Computed values

Compound; Symmetry; System; measured; Theory; Remark; Result
tetragonal HZO (HfZrO4); P4/mmm; -; -; PBE0@PBE; -; computed lowest direct band-gap energy E_dir 6.007 eV
trigonal Ge3SiC2; P3m1; -; -; DFT-r2SCAN; -; heat of formation 1.25 eV/atom
rock-salt AgCl; Fm-3m; at 4 GPa; AgCl (Fm-3m) at ambient pressure: band gap 3.0 eV; DFT-PBE; -; computed bandgap 0.90 eV
ilmenite-type calcium stannate; -; uniaxial strain ∥ [0001]: +1%; -; DFT-PBEsol; -; "E_strained − E_unstrained 0.479 meV atom⁻¹; applied uniaxial stress (σ > 0 for tension) 1.381 GPa"
3C-SiC; F-43m; -; highest zone-centre phonon 797.5 cm⁻¹ (3C (zinc blende), 292 K, FTIR reflectance); DFT-r2SCAN; without LO-TO splitting; highest phonon wavenumber at q = 0 (without LO–TO splitting) 798 cm-1
monoclinic silicon (Si); C2/m; biaxial ε∥ = +1.6%, (001) plane; -; PET-OMat-S (machine-learned potential); -; lowest ω_opt(Γ) (< 0 if imaginary) 109.6 cm-1
rhombohedral VTiSi2; R-3m; -; -; DFT-PBE; -; mean atomic volume 15.6 Å³/atom
titanium diselenide (TiSe2); -; sheet; -; HSEsol; doubtful: this k-mesh is coarse for a metal; WF 5.26 eV
tetragonal Al4ZnPt; I422; uniaxial strain ∥ [001]: +1.6%, transverse dimensions constant; -; DFT-PBEsol; -; computed bandgap 0.00 eV
FeSi-type ruthenium monosilicide; -; biaxial ε∥ = +2%, (001) plane; -; PET-MAD-S 1.6 (machine-learned potential); -; lowest ω_opt(Γ) (< 0 if imaginary) 131.0 cm-1
hexagonal NbSTe; P6_3mc; constrained to the MoSTe lattice; -; PBE+D3(BJ); -; electronic density of states near the Fermi level (within about 0.2 eV) 1.389 states/eV per atom
trigonal CrTi2N3; P-3m1; strained +2.25% in shear between [1-100] and [0001]; -; DFT (LDA); -; "electronic density of states near the Fermi level (within about 0.2 eV) 0.594 states/eV per atom; spin polarization near the Fermi level 27.61 %; max. atomic spin moment ms 1.980 μB"
L12 FeNi3; -; biaxial ε∥ = +2%, (001) plane; -; LAK; doubtful; mean magnitude of the group velocity on the Fermi surface 3.954 10⁵ m/s
monoclinic In4P3As; Cm; biaxial ε∥ = -0.5%, (010) plane; -; GFN1-xTB (tight binding); -; mean atomic volume 26.8 Å³/atom
MnCoPt; I4mm; +0.5% biaxial strain in the (100) plane; -; SevenNet-0 (machine-learned potential); -; mean atomic volume 13.2 Å³/atom
Zr2VRu3Si3; Amm2; -; -; DFT-PBE; -; "lattice parameter along the a axis 3.664 angstrom; lattice parameter b 11.22 angstrom; lattice constant c 6.680 angstrom; mass density 7.510 g/cm3; mean distance to the closest neighbouring atom 2.529 angstrom; shortest V–neighbor distance in the first coordination shell 2.579 angstrom"
bismuthinite (bismuth(III) sulfide); -; -; electron mass 0.76 m_e (polycrystal, 3.4e+19 carriers per cm³, 295 K); DFT-PBE; -; me* 0.33 m₀
hexagonal Ru3LaSi2; P6/mmm; uniaxial strain ∥ [0001]: -1.5%; unstrained Ru3LaSi2 (P6/mmm): a = 5.676, c = 3.558 Å (powder XRD at room temperature); DFT-PBE; -; "lattice parameter along the a axis 5.731 angstrom; lattice constant c 3.555 angstrom; mass density 8.181 g/cm3; mean distance to the closest neighbouring atom 2.575 angstrom; shortest Si–neighbor distance in the first coordination shell 2.429 angstrom; longest Si bond length in the first coordination shell 2.429 angstrom"
HfNb3Si4; Pm; +2.4% uniaxial strain along [100], other dimensions held; -; DFT (LDA); -; electronic density of states near the Fermi level (within about 0.2 eV) 0.543 states/eV per atom
orthorhombic NbV2TaSi4; Pmmm; constrained to the TaZr2NbSi4 lattice; -; DFT-PBEsol; -; electronic density of states near the Fermi level (within about 0.2 eV) 0.740 states/eV per atom
rhombohedral CrAgSSe; R3m; uniaxial strain ∥ [0001]: +1.5%, transverse dimensions constant; -; DFT-PBEsol; -; "mean distance to the closest neighbouring atom 2.427 angstrom; shortest Ag–neighbor distance in the first coordination shell 2.407 angstrom; longest Ag bond length in the first coordination shell 2.407 angstrom"
WMo2; Fmmm; +3% uniaxial strain along [001]; -; EAM (force field); -; mean atomic volume 16.0 Å³/atom
wurtzite indium antimonide; P6_3mc; -; "InSb (F-43m): Poisson's ratio 0.298 (isotropic average of measured elastic constants), Knoop hardness 2.16 GPa, longitudinal speed of sound 3.4 km/s, transverse speed of sound 1.91 km/s (293 K); InSb (zinc blende, F-43m): Debye temperature 206 K (average value)"; DFT-PBE; doubtful; "elastic stiffness c44 15.02 GPa; Poisson's ratio (Hill) 0.293; calculated Vickers hardness (empirical relation) 2.628 GPa; aggregate compressional wave velocity VP 3.345 km/s; transverse acoustic velocity vT in polycrystalline form 1.808 km/s; elastic-constant Debye temperature TD 180.5 K"
YBa2Cu3O7; Pmmm; +1% uniaxial strain along [100]; -; DFT-PBEsol; -; "longest Ba bond length in the first coordination shell 2.965 angstrom; mean lateral strain ε_lat -0.358 %"